Simulation summary

Q: What does LDA give for Zr3TiVN5 (space group Imm2) (remark: not the ground state)?
A: The density of electronic states g(E) within roughly 0.2 eV on either side of the Fermi level is 0.538 states/eV per atom, the spin polarization ratio near the Fermi energy is 22.91 % and the largest atomic spin magnetic moment is 1.064 Bohr magnetons.

Q: What does OFR2 give for a Hf substitutional on Zr in ZrNi2Al5 (space group C2/m) (1 out of 4) (remark: doubtful: it includes the strain energy of another functional's geometry)?
A: The ΔE_sub is 0.4 eV.

Task: estimate the MS-PBEl result for a neutral vacant Zr site (site 3 of 3) in Zr8CO3 (space group C2/m) (36-atom supercell, referenced to the pure elements) (remark: doubtful: it includes the strain energy of another functional's geometry).
Answer: defect formation energy 3.6 eV

Q: What does r2SCAN give for a Cu substitutional on Zn in Ba2IrZnN (space group P4/mmm) (16.7% Cu-doped)?
A: The density of electronic states g(E) within roughly 0.4 eV on either side of the Fermi level is 0.490 states/eV per atom.

Q: What does r2SCAN+rVV10 give for a neutral Se vacancy (site 2 of 3) in Pt4SSe3Te4 (space group Pm) (24-atom cell)?
A: The density of electronic states g(E) within roughly 0.4 eV on either side of the Fermi level is 0.345 states/eV per atom.

Q: What does MACE-MPA-0 (machine-learned potential) give for a Sn substitutional on Al in Ti6RuAlC4 (space group P-6m2) (1 out of 4)?
A: The ΔE_sub is -0.2 eV.

Q: What does r2SCAN give for Ba2Cu2Cd2S5 (space group C2/m)?
A: The computed band gap E_g is 1.5 eV.
Experimentally, it has a band gap of 2.21 eV (UV-vis diffuse reflectance).

Task: estimate the vdW-DF3-opt1 result for Cu3Al (space group C2/m) (remark: doubtful: the k-mesh, or the interpolation on it, may be too coarse).
Answer: density of electronic states g(E) within roughly 0.4 eV on either side of the Fermi level 0.273 states/eV per atom

Task: estimate the r2SCAN result for neutral antisite Zn on the Ag sublattice (site 2 of 4) in Ag9Zn2Al (space group P4/mmm) (24-atom simulation cell).
Answer: density of electronic states g(E) within roughly 0.4 eV on either side of the Fermi level 0.298 states/eV per atom

Q: What does HSE06 give for a Pt substitutional on Ga in Ga2Se2Te (space group I4_1md) (1 out of 16)?
A: The ΔE_sub is 2.2 eV.

Q: What does r2SCAN give for the ZrTiSn (100) surface (space group P4/nmm) (slab thickness = 9.9 Å)?
A: The E_vac − E_F is 3.9 eV.

Task: estimate the HISS result for a sheet of ordered PtS0.5Se1.5 (remark: doubtful).
Answer: electron affinity χ 4.4 eV

Task: estimate the r2SCAN result for In4GeS3 (space group I4/mmm).
Answer: cell volume per atom 22 Å³/atom

Task: estimate the r2SCAN result for Pt substituting for Pd (next to 8 Pd and 4 Ta) in TaPd6Te (space group P4/mmm) (1 in 24).
Answer: density of electronic states g(E) within roughly 0.4 eV on either side of the Fermi level 0.490 states/eV per atom

Q: What does LDA give for the Pt3Pd2Zn4 (10-11) surface (space group P-3m1) (slab thickness = 10.1 Å)?
A: The computed band gap E_g is 0.0 eV.

Task: estimate the HSE06 result for the (111) surface of Ni6Zn2N (space group Fm-3m) (16.6 Å film).
Answer: computed band gap E_g 0.0 eV

Task: estimate the r2SCAN result for Cs2HfCl4Br2 (space group C2/m) (remark: doubtful).
Answer: hole effective mass (harmonic mean over directions) 2.893 m_e

Task: estimate the HSE06 result for Ca2Sb2O2Se3 (space group C2/m).
Answer: computed band gap E_g 0.7 eV

Task: estimate the LDA result for the chalcopyrite Ga0.5Al0.5As (110) surface (space group I-42d) (slab thickness = 14.0 Å).
Answer: ionization energy 5.2 eV

Task: estimate the PBEsol result for a Bi substitutional on Te in K2TeBr4I2 (space group I4/m) (1 out of 4).
Answer: computed largest spacing between adjacent energy levels near the Fermi level 1.741 eV and computed energy gap between occupied and unoccupied states 0.000 eV

Q: What does rVV10 give for neutral antisite Te on the Mo sublattice in WMoS3Te (space group R3m) (54-atom supercell, referenced to the pure elements)?
A: The defect formation energy is 4.9 eV.

Q: What does r2SCAN give for Zr2WSi2 (space group P4/mbm) (remark: doubtful: the k-mesh, or the interpolation on it, may be too coarse)?
A: The Hill-averaged shear modulus G_H is 116.2 GPa, the polycrystalline Young's modulus (Hill) is 287.0 GPa, the second-order elastic constant C11 is 326.7 GPa and the second-order elastic constant C12 is 134.8 GPa.

Q: What does TASK give for the (10-11) surface of LaY4 (space group R-3m) (9.2 Å film)?
A: The E_vac − E_F is 2.7 eV.

Task: estimate the r2SCAN result for a Zr substitutional on La (8-fold site) in LaTaN2O (space group Pmc2_1) (1 out of 8).
Answer: unit-cell edge length a 8.138 Å, length of lattice vector b 5.674 Å, c lattice constant 5.659 Å, average nearest-neighbor distance at the 8-coordinate dopant site 2.520 Å and ΔV_atom/V_atom -1.970 %